When BaLaCuO2(BO3) (P4bm) is calculated with r²SCAN, the ΔEf is -2.73 eV per atom.
When Pb31TeSe32 (P1) is calculated with HSEsol, the ΔEf is -0.56 eV per atom.
When K2Sr7Te8 (P-3m1) is calculated with vdW-DF-cx, the ΔEf is -1.61 eV per atom.
We ran r2SCAN+U on KCu3Co4Mn2O12 (P321) and found that its ΔEf is -1.38 eV per atom.
We ran r²SCAN on SrSc18Hf5N24 (I4/mmm) and found that its ΔEf is -2.10 eV per atom.
We ran r²SCAN on Pd3Au3Hg2Cd5 (C2/m) and found that its ΔEf is -0.26 eV per atom.
When La2ScZrN4 (P2/m) is calculated with r²SCAN, the ΔEf is -1.73 eV per atom.
We ran r²SCAN on Sc5Nb2B8C2H2 (R-3m) (no spin) and found that its ΔEf is -0.79 eV per atom.
We ran r²SCAN on Ti2Mo3N6 (P63/mcm) and found that its ΔEf is -1.09 eV per atom.
When Na4Li3Ba8AgTe8F8 (P-42m) is calculated with r2SCAN+rVV10, the ΔEf is -2.52 eV per atom.
We ran r²SCAN on MgSe (Cmc21) and found that its ΔEf is -1.44 eV per atom. Experimentally, MgSe (Fm-3m) has a formation enthalpy of -293 kJ/mol (powder, tabulated experimental enthalpy).
We ran r²SCAN on Ba7Hf4Nb2O19 (I4/mmm) and found that its ΔEf is -3.45 eV per atom.